Simulation summary

- MgLaNi2Bi2 (P-3m1, no. 164): r2SCAN lattice constant a 4.478 Å, lattice constant c 7.454 Å, density 8.963 g/cm³, mean distance to the nearest neighbour 2.784 Å
- YSc2In2N5 (C2/m, no. 12): r2SCAN lattice constant a 10.78 Å, lattice constant b 3.306 Å, lattice constant c 8.076 Å, density 6.308 g/cm³, mean distance to the nearest neighbour 2.277 Å, β of the conventional cell 118.9 °
- SnSi2 (P3m1, no. 156), +2.4% equibiaxial strain in (0001): r2SCAN lattice constant a 4.214 Å, lattice constant c 10.01 Å, density 3.772 g/cm³, mean distance to the nearest neighbour 2.499 Å, shortest distance from Sn to its first shell of neighbours 2.589 Å, longest distance from Sn to its first shell of neighbours 2.613 Å
- Sc2NiAs (Amm2, no. 38): r2SCAN lattice constant a 3.836 Å, lattice constant b 3.705 Å, lattice constant c 9.938 Å, density 5.256 g/cm³, mean distance to the nearest neighbour 2.596 Å, shortest distance from Sc to its first shell of neighbours 2.688 Å
- wurtzite BeO (P63mc), -0.75% uniaxial strain along [0001]: r2SCAN lattice constant a 2.697 Å, lattice constant c 4.343 Å, density 3.035 g/cm³, mean distance to the nearest neighbour 1.644 Å, shortest distance from O to its first shell of neighbours 1.644 Å, longest distance from O to its first shell of neighbours 1.645 Å; vs lab value: unstrained BeO (P63mc): density 3000 kg/m³ (300 K); unstrained BeO (bromellite, wurtzite type, P63mc): a = 2.69, c = 4.34 Å
- scheelite-type ZrSiO4, 10 GPa: r2SCAN lattice constant a 4.690 Å, lattice constant c 10.36 Å, density 5.345 g/cm³, mean distance to the nearest neighbour 1.718 Å, shortest distance from Zr to its first shell of neighbours 2.130 Å, longest distance from Zr to its first shell of neighbours 2.229 Å; vs lab value: ZrSiO4 (reidite, scheelite type, I41/a) at ambient pressure: density 5.16 g/cm³; ZrSiO4 (scheelite, I41/a) at ambient pressure: a = 4.712 Å
- Ga3P2As (Pmn21, no. 31): r2SCAN lattice constant a 3.905 Å, lattice constant b 11.73 Å, lattice constant c 5.514 Å, density 4.551 g/cm³, mean distance to the nearest neighbour 2.372 Å
- CsLiHgSe2 (I-4m2, no. 119): HSE06 lattice constant a 4.412 Å, lattice constant c 14.89 Å, density 5.708 g/cm³, mean distance to the nearest neighbour 2.913 Å
- In2GaP2Sb (P3m1, no. 156): PBEsol lattice constant a 4.193 Å, lattice constant c 10.44 Å, density 5.048 g/cm³, mean distance to the nearest neighbour 2.542 Å
- Ag2HgBr2I2 (P1, no. 1), +1.5% equibiaxial strain in (010): r2SCAN lattice constant a 6.147 Å, lattice constant b 6.230 Å, lattice constant c 7.768 Å, density 5.554 g/cm³, mean distance to the nearest neighbour 2.727 Å, shortest distance from Ag to its first shell of neighbours 2.698 Å
- Cd2Hg2STe3 (Pmm2, no. 25): r2SCAN lattice constant a 4.546 Å, lattice constant b 4.547 Å, lattice constant c 12.67 Å, density 6.600 g/cm³, mean distance to the nearest neighbour 2.744 Å
- GaAlN2 (P3m1), at 12 GPa: PBEsol lattice constant a 3.090 Å, lattice constant c 5.000 Å, density 5.008 g/cm³, mean distance to the nearest neighbour 1.874 Å, shortest distance from Al to its first shell of neighbours 1.864 Å, longest distance from Al to its first shell of neighbours 1.871 Å
- BaCaN12 (Pm, no. 6): r2SCAN lattice constant a 5.420 Å, lattice constant b 4.048 Å, lattice constant c 9.480 Å, density 2.807 g/cm³, mean distance to the nearest neighbour 1.378 Å, β of the conventional cell 100.7 °
- Mg7S2Se3Te2 (R3m, no. 160), +2% equibiaxial strain in (0001): PBEsol lattice constant a 4.316 Å, lattice constant c 71.81 Å, density 3.123 g/cm³, mean distance to the nearest neighbour 2.560 Å, shortest distance from Mg to its first shell of neighbours 2.444 Å, longest distance from Mg to its first shell of neighbours 2.786 Å
- Hf3BN2 (Immm, no. 71), -2.25% equibiaxial strain in (001): r2SCAN lattice constant a 3.200 Å, lattice constant b 4.502 Å, lattice constant c 9.945 Å, density 13.31 g/cm³, mean distance to the nearest neighbour 2.251 Å, shortest distance from B to its first shell of neighbours 2.251 Å
- HfSeTe (P3m1, no. 156): r2SCAN+rVV10 lattice constant a 3.863 Å, lattice constant c 6.510 Å, density 7.600 g/cm³, mean distance to the nearest neighbour 2.740 Å, shortest distance from Hf to its first shell of neighbours 2.668 Å, longest distance from Hf to its first shell of neighbours 2.884 Å
- LuMoO4Cl (P-1, no. 2), +2% equibiaxial strain in (001): r2SCAN lattice constant a 6.001 Å, lattice constant b 6.595 Å, lattice constant c 6.764 Å, density 5.137 g/cm³, mean distance to the nearest neighbour 1.962 Å, shortest distance from Cl to its first shell of neighbours 2.686 Å; vs lab value: LuMoO4Cl (P-1): a = 5.914, c = 6.814 Å (on the paper's own axes)
- SnGeSi6 (Pmm2, no. 25), 2 GPa: HSE06 lattice constant a 3.928 Å, lattice constant b 3.928 Å, lattice constant c 11.16 Å, density 3.470 g/cm³, mean distance to the nearest neighbour 2.383 Å, shortest distance from Ge to its first shell of neighbours 2.396 Å
- In3P2As (P-3m1): r2SCAN lattice constant a 3.920 Å, lattice constant c 9.681 Å, density 6.204 g/cm³, mean distance to the nearest neighbour 2.758 Å, shortest distance from P to its first shell of neighbours 2.735 Å, longest distance from P to its first shell of neighbours 2.765 Å
- MgBe2S3 (Cc, no. 9): r2SCAN lattice constant a 6.265 Å, lattice constant b 10.97 Å, lattice constant c 6.206 Å, density 2.272 g/cm³, mean distance to the nearest neighbour 2.161 Å, β of the conventional cell 108.3 °
- Si7C (P-4m2), at 5 GPa: r2SCAN lattice constant a 3.598 Å, lattice constant c 10.29 Å, density 2.600 g/cm³, mean distance to the nearest neighbour 2.185 Å, shortest distance from C to its first shell of neighbours 2.041 Å, longest distance from C to its first shell of neighbours 2.041 Å
- ZrPt6Si4 (P-6m2, no. 187): r2SCAN lattice constant a 7.177 Å, lattice constant c 3.768 Å, density 13.58 g/cm³, mean distance to the nearest neighbour 2.447 Å
- Ti3Fe2Pd (P4/mmm, no. 123): r2SCAN lattice constant a 2.890 Å, lattice constant c 9.802 Å, density 7.335 g/cm³, mean distance to the nearest neighbour 2.575 Å, mean distance from Ti to its 8 nearest neighbours 2.621 Å
- Hf4ZrS9Te (P3m1, no. 156), +1.5% strain applied along the [11-20] axis: r2SCAN+D3(BJ) lattice constant a 3.672 Å, lattice constant c 29.81 Å, density 5.776 g/cm³, mean distance to the nearest neighbour 2.563 Å, shortest distance from Te to its first shell of neighbours 2.859 Å, longest distance from Te to its first shell of neighbours 2.873 Å
- Bi2SiO5 (Cmc21), -3% uniaxial strain along [100]: r2SCAN lattice constant a 14.78 Å, lattice constant b 5.560 Å, lattice constant c 5.355 Å, density 7.939 g/cm³, mean distance to the nearest neighbour 1.892 Å, shortest distance from Si to its first shell of neighbours 1.604 Å; vs lab value: Bi2SiO5 (Cmc21): a = 15.19, c = 5.314 Å (on the paper's own axes)
- NiSi2P3 (Imm2), +3% uniaxial strain along [100]: r2SCAN lattice constant a 3.613 Å, lattice constant b 11.07 Å, lattice constant c 5.215 Å, density 3.308 g/cm³, mean distance to the nearest neighbour 2.210 Å, shortest distance from P to its first shell of neighbours 2.184 Å; vs lab value: NiSi2P3 (Imm2): a = 3.505, b = 11.071, c = 5.307 Å (X-ray diffraction, on the paper's own axes)
- Ti4Ta4SiGe3 (Amm2, no. 38), -2.4% equibiaxial strain in (100): PBEsol lattice constant a 5.375 Å, lattice constant b 5.186 Å, lattice constant c 13.74 Å, density 10.07 g/cm³, mean distance to the nearest neighbour 2.544 Å, shortest distance from Ge to its first shell of neighbours 2.519 Å
- In3GaSbAs3 (Amm2), +1.2% biaxial strain in the (100) plane: r2SCAN lattice constant a 4.297 Å, lattice constant b 8.737 Å, lattice constant c 12.38 Å, density 5.435 g/cm³, mean distance to the nearest neighbour 2.592 Å, shortest distance from In to its first shell of neighbours 2.640 Å
- epsilon-Au3In, +0.75% equibiaxial strain in (001): r2SCAN lattice constant a 4.728 Å, lattice constant b 6.066 Å, lattice constant c 5.157 Å, density 15.85 g/cm³, mean distance to the nearest neighbour 2.921 Å, shortest distance from In to its first shell of neighbours 2.924 Å; vs lab value: Au3In (Pmmn): a = 4.746, b = 5.864, c = 5.168 Å (X-ray diffraction, on the paper's own axes)
- WPt5 (P-62m, no. 189): r2SCAN lattice constant a 4.815 Å, lattice constant c 4.561 Å, density 21.02 g/cm³, mean distance to the nearest neighbour 2.753 Å, shortest distance from W to its first shell of neighbours 2.772 Å, longest distance from W to its first shell of neighbours 2.780 Å
- RbMgBi (P4/nmm, no. 129): HSE06 lattice constant a 4.972 Å, lattice constant c 8.756 Å, density 4.890 g/cm³, mean distance to the nearest neighbour 3.260 Å, mean distance from Rb to its 9 nearest neighbours 3.869 Å
- Zn4S3Se (Pmm2, no. 25): r2SCAN lattice constant a 3.859 Å, lattice constant b 7.722 Å, lattice constant c 5.454 Å, density 4.461 g/cm³, mean distance to the nearest neighbour 2.347 Å